Simulation summary

As measured, Fe6LiGe4 (R-3m) has a volume of 13.13 Å³/atom (diffraction).
Task: estimate the r²SCAN result for rhombohedral Fe6LiGe4 (R-3m).
Answer: volume 13 A^3/atom

Q: What does r²SCAN give for orthorhombic Ga6Co5Mn (Immm)?
A: The volume is 12 A^3/atom.

Task: estimate the r²SCAN result for cubic Hf4AlN3 (Pm-3m).
Answer: volume 14 A^3/atom

Q: What does r²SCAN give for tetragonal CuMnZr4 (I422)?
A: The volume is 20 A^3/atom.

Q: What does r²SCAN give for tetragonal Ag3Ta (I4/mmm) (without spin polarization)?
A: The volume is 17 A^3/atom.

Task: estimate the r²SCAN result for Hf2Co (Fd-3m).
Answer: volume 18 A^3/atom

Q: What does r²SCAN give for orthorhombic IrCrO4 (Cmmm)?
A: The volume is 10 A^3/atom.

Task: estimate the r²SCAN result for orthorhombic Ga2HgSe3 (Pmma).
Answer: volume 27 A^3/atom

Task: estimate the r2SCAN+rVV10 result for CrCl2F (Immm).
Answer: volume 19 A^3/atom

Q: What does r2SCAN+rVV10 give for cubic Zn4RhGd (F-43m)?
A: The volume is 15 A^3/atom.

Q: What does r²SCAN give for cubic AlBe4Ni (F-43m)?
A: The volume is 9 A^3/atom.

Q: What does r2SCAN+rVV10 give for cubic ordered Cd0.875Zn0.125Te (F-43m)?
A: The volume is 34 A^3/atom.

Task: estimate the r²SCAN result for β1-AlCu3 (Fm-3m).
Answer: volume 12 A^3/atom

Task: estimate the r²SCAN result for tetragonal Mn4EuNdGe4 (P4/mmm).
Answer: volume 19 A^3/atom

Q: What does r²SCAN give for hexagonal Pd5Mn (P-62m)?
A: The volume is 15 A^3/atom.

Q: What does r2SCAN+rVV10 give for Ti5Ni3 (R-3m)?
A: The volume is 14 A^3/atom.

Task: estimate the r2SCAN+rVV10 result for orthorhombic PdK2As2 (Cmcm).
Answer: volume 27 A^3/atom

Task: estimate the r²SCAN result for BaW2O6 (C2/m).
Answer: volume 15 A^3/atom

Task: estimate the HSE result for Sr2V3O9 (Cc).
Answer: volume 13 A^3/atom

Q: What does r²SCAN give for cubic CdK6F8 (Fm-3m)?
A: The volume is 20 A^3/atom.

Measurements on Sn2P2O7 (P-1) find a volume of 15.19 Å³/atom (293 K, diffraction).
Q: What does r²SCAN give for alpha-ditin pyrophosphate?
A: The volume is 15 A^3/atom.

Task: estimate the r²SCAN result for tetragonal ScCaSb (I4/mmm).
Answer: volume 28 A^3/atom

Task: estimate the r2SCAN+rVV10 result for orthorhombic GaAgTeS (I212121).
Answer: volume 25 A^3/atom

Q: What does rev-vdW-DF2 give for monoclinic SiBrCl2 (P21/c)?
A: The volume is 31 A^3/atom.

Q: What does r²SCAN give for orthorhombic VTiB2 (Amm2)?
A: The volume is 10 A^3/atom.

Task: estimate the r²SCAN result for tetragonal RuNb2B2 (P4/mnc).
Answer: volume 12 A^3/atom

Q: What does r²SCAN give for rhombohedral ScY3O6 (R-3)?
A: The volume is 14 A^3/atom.

Task: estimate the HSE result for orthorhombic MnKI3 (Pnma).
Answer: volume 37 A^3/atom

Task: estimate the r2SCAN+rVV10 result for Cs2In2As2O (C2/m).
Answer: volume 29 A^3/atom

As measured, Ba3P6O6N8 (P-3) has a volume of 13.03 Å³/atom (297 K, diffraction).
Q: What does r2SCAN0 give for trigonal Ba3P6O6N8 (P-3)?
A: The volume is 13 A^3/atom.

As measured, TiTbGe (P4/nmm) has a volume of 21.07 Å³/atom (diffraction).
Task: estimate the r²SCAN result for HT-TiTbGe (without spin polarization).
Answer: volume 21 A^3/atom

Experimentally, CdGa2S4 (I-4) has a volume of 22.37 Å³/atom (diffraction).
Task: estimate the r²SCAN result for cadmium thiogallate (CdGa2S4).
Answer: volume 23 A^3/atom